Computed values

vdW-DF3-opt2 run on spinel zinc cobaltite (remark: without LO-TO splitting) finished: highest phonon wavenumber at q = 0 (without LO–TO splitting) = 694 cm-1 [expt.: ZnCo2O4 (spinel, Fd-3m): highest zone-centre phonon 686.31 cm⁻¹ (A1g, highest Raman mode, cation-disordered electrodeposited film, Raman spectroscopy)]
optB86b-vdW run on Zr2SnC MAX phase [P63/mmc] finished: enthalpy of formation = -0.88 eV atom⁻¹
revPBE+D3 run on hcp cobalt [P6_3/mmc] finished: isotropic modulus of rigidity = 121 GPa, polycrystalline Young's modulus E = 311 GPa, effective isotropic Poisson ratio = 0.281, elastic tensor component C11 = 406 GPa, elastic tensor component C12 = 187 GPa, elastic tensor component C13 = 119 GPa [expt.: shear modulus 76.532 GPa, Young's modulus 206.8 GPa (hcp), Poisson's ratio 0.32 (α (hexagonal)), C11 307 GPa (hcp, 298 K), C12 165 GPa (hcp, single crystal, 298 K, adiabatic), C13 103 GPa (hcp)]
r²SCAN+rVV10 run on stibiocolumbite (NbSbO4) finished: εs = 62.7
rev-vdW-DF2 run on D022 titanium trialuminide finished: volume = 15.8 Å³ per atom
vdW-DF3-opt2 run on WOF4 (tungsten oxide tetrafluoride) [P-1] finished: cell parameter a = 5.044 Å, cell length b = 8.617 Å, unit cell dimension c = 8.644 Å, α = 112.53 degrees, lattice angle β = 93.80 degrees, unit cell angle ∠(a, b) = 93.91 degrees
revPBE+D3 run on rutile-type ferrous fluoride (remark: D3 may have made this false) finished: elastic tensor component C33 = 149 GPa, elastic tensor component C44 = 32.0 GPa, elastic tensor component C66 = 72.0 GPa [expt.: C33 184 GPa (1.5 K)]
AM05 run on Cu2ZnGeSe4 (CZGSe) [I-4] finished: cell parameter a = 5.579 Å, unit cell dimension c = 11.081 Å [expt.: a = 5.61 Å (X-ray diffraction)]
GGA-PBE run on CuAs2O4 (copper(II) metaarsenite) [P4_2/mbc] finished: isotropic modulus of rigidity = 8.59 GPa, polycrystalline Young's modulus E = 21.5 GPa, effective isotropic Poisson ratio = 0.254, elastic tensor component C11 = 10.7 GPa, elastic tensor component C12 = 7.3 GPa, elastic tensor component C13 = 5.7 GPa
optB86b-vdW run on h-YMO [P6_3cm] finished: volume = 12.3 Å³ per atom [expt.: volume 12.49 Å³/atom (diffraction)]
r²SCAN0 run on francisite (BiCu3O2(SeO3)2Cl) finished: magnetization M = 0.20 Bohr magnetons per atom
r2SCAN meta-GGA run on chalcopyrite AGSe [I-42d] finished: elastic tensor component C33 = 66.7 GPa, elastic tensor component C44 = 20.6 GPa, elastic tensor component C66 = 27.0 GPa [expt.: C33 70.7 GPa (inelastic neutron scattering), C44 21.2 GPa (inelastic neutron scattering), C66 24.7 GPa (inelastic neutron scattering)]